First-principles data

With PBEsol, we obtain for WRu2Co (P4/mmm, #123) a lowest zone-center optical phonon frequency (negative if imaginary) of 122.1 cm^-1, a ρ_ab (phonon-limited, 300 K) of 11.39 μΩ-cm, a c-axis electron-phonon resistivity at 300 K of 13.39 μΩ-cm, a λ_e-ph of 0.383 and an electron MFP at 300 K of 7.483 nm.
Calculations on CaBiO2I (Cmcm, #63) with MACE-MPA-0 (machine-learned potential) yield a formation energy per atom of -2.00 eV/atom.
Calculations on Cu2CdSiS2Se2 (C2, #5) with HSE06 yield a cell length a of 11.99 Å, a unit-cell edge length b of 5.604 Å, a lattice parameter c of 5.614 Å, a crystallographic density D_x of 4.837 g/cc, a mean NN distance of 2.278 Å and a ∠(a, c) of the conventional cell of 117.0 °.
Calculations on Mg2CdI6 (C2/m, #12) with PET-OMat-S+D3(BJ) (machine-learned potential) (remark: without LO-TO splitting) yield a top zone-centre optical mode of 245 cm^-1.
With HSE06, we obtain for Co2Al2Ge (P-3m1) an elastic stiffness c33 of 314.6 GPa, an elastic stiffness c44 of 106.2 GPa, an isotropic Poisson ratio (VRH) of 0.254, a longitudinal wave speed c_L in a polycrystal of 6.992 km/s, a S-wave velocity of the polycrystalline material of 4.017 km/s and a Debye characteristic temperature from elastic data of 564.3 K.
Calculations on Na2YSbSe4 (P2/m, #10) with r2SCAN (remark: without LO-TO splitting) yield a top zone-centre optical mode of 212 cm^-1.
Calculations on Ca2YS3 (P-3m1) with HSE06 yield a mean atomic volume of 22.1 Å3/atom.
With r2SCAN, we obtain for CuZr2 (C2/m, #12) (at a pressure of 2.5 GPa) a cell length a of 10.53 Å, a unit-cell edge length b of 3.234 Å, a lattice parameter c of 8.099 Å, a crystallographic density D_x of 7.146 g/cc, a mean NN distance of 2.638 Å and a minimum first-shell coordination distance d_min of Zr of 2.673 Å.
With r²SCANh, we obtain for FeInF6 (R-3, #148) (remark: not the ground state) a calculated electronic band gap of 4.31 eV.
With mBEEF, we obtain for Nb3Au2 (I4/mmm, #139) a mean atomic volume of 17.2 Å3/atom. In the lab, Nb3Au2 (I4/mmm) shows a volume of 17.34 Å³/atom (diffraction).
Calculations on MoIr5 (Cmmm) with PET-OMat-S (machine-learned potential) yield a formation energy per atom of -0.22 eV/atom.
Calculations on FePb2 (Fmmm, #69) with optB86b-vdW+SOC yield a mean density of states in a window of roughly ±0.4 eV centred on E_F of 0.805 states/eV per atom, a highest spin moment of any atom of 2.280 Bohr magnetons and a max. abs. orbital moment on a single atom of 0.200 Bohr magnetons.
Calculations on BaZnO2 (Cmcm, #63) with r2SCAN yield a cell length a of 3.479 Å, a unit-cell edge length b of 11.99 Å, a lattice parameter c of 5.953 Å, a crystallographic density D_x of 6.277 g/cc, a mean NN distance of 2.175 Å and a minimum first-shell coordination distance d_min of Ba of 2.748 Å.
Calculations on MoRu (Pm-3m, #221) (lattice parameters set to VRu values) with HSE06 yield a calculated electronic band gap of 0.00 eV. Experiment gives unstrained Mo0.5Ru0.5 (alloy) a band gap of 0 eV (a metal, no gap).
Calculations on RbKCdS2 (I-4m2) with evGW0@r²SCAN yield a calculated direct band gap of 2.496 eV.
With r2SCAN, we obtain for Si3GeSn2 (I-4m2, #119) (+3% equibiaxial strain in (001)) a strain perpendicular to the (001) plane of -2.396 %.
With r2SCAN, we obtain for Lu3Sc3TaO12 (R3, #146) (remark: doubtful: the average over energy may be far from the value at the Fermi level itself, and can even change the other way) a mean density of states in a window of roughly ±0.4 eV centred on E_F of 0.535 states/eV per atom.
Calculations on AlPSSe3 (P1, #1) with PBEsol yield a formation energy per atom of -0.41 eV/atom.
With r²SCAN+rVV10, we obtain for SnClI (Pnma) a cell length a of 8.526 Å, a unit-cell edge length b of 4.384 Å, a lattice parameter c of 10.14 Å, a crystallographic density D_x of 4.926 g/cc and a mean NN distance of 2.769 Å. In the lab, it shows a = 8.42, b = 4.43, c = 10.04 Å (X-ray diffraction, on the paper's own axes).
With PBEsol+D3, we obtain for AuInTe2 (I-42d) (remark: without LO-TO splitting) a top zone-centre optical mode of 181 cm^-1.
Calculations on K2NiF4-type Rb2MgF4 (I4/mmm) (+2% uniaxial strain along [100]) with AM05 yield a calculated electronic band gap of 6.39 eV.
With MACE-MPA-0 (machine-learned potential), we obtain for Rh3Sn (Pm-3m, #221) a formation energy per atom of -0.28 eV/atom.
Calculations on BaHgAsH (P4/nmm, #129) with PET-MAD-S 1.6 (machine-learned potential) yield a K_0 of 33 GPa.
Calculations on CaLaCd2 (Fm-3m, #225) with r2SCAN yield a formation energy per atom of -0.42 eV/atom.
With r²SCAN-L, we obtain for Li4OBr2 (I4/mmm, #139) a calculated electronic band gap of 5.17 eV.
With PBEsol, we obtain for Cs2PtCl2Br2 (Pmm2) (-3% biaxial strain in the (001) plane) a mean atomic volume of 36.6 Å3/atom.
With HSE06, we obtain for Li2CdGeSe2Te2 (Fmm2) (+2% biaxial strain in the (010) plane, other dimensions held) a calculated electronic band gap of 1.39 eV.
With r2SCAN, we obtain for CdV2O6 (Amm2) a calculated direct band gap of 2.090 eV.
Calculations on GeBi4Te7 (P-3m1, #164) (-1.6% [11-20] uniaxial strain) with r²SCAN+rVV10 (remark: without LO-TO splitting) yield a top zone-centre optical mode of 154 cm^-1.
Calculations on TaSi5C6 (P3m1, #156) with PET-OMAD-S (machine-learned potential) (remark: doubtful: the cell is unstable against strain in DFT) yield a G_H of 102.2 GPa, a modulus of elasticity (Hill average) of 263.4 GPa, an elastic stiffness c11 of 412.3 GPa, an elastic stiffness c12 of 95.18 GPa, an elastic stiffness c13 of 104.3 GPa and an elastic stiffness c33 of 446.7 GPa.
Calculations on InGaB2N4 (I-42m, #121) with r²SCAN+D3(BJ) yield a hole effective mass (harmonic mean over directions) of 0.482 mₑ.
With r2SCAN, we obtain for In2AlBi3 (Cm) (on the lattice of In2AlSb3) a calculated electronic band gap of 0.00 eV.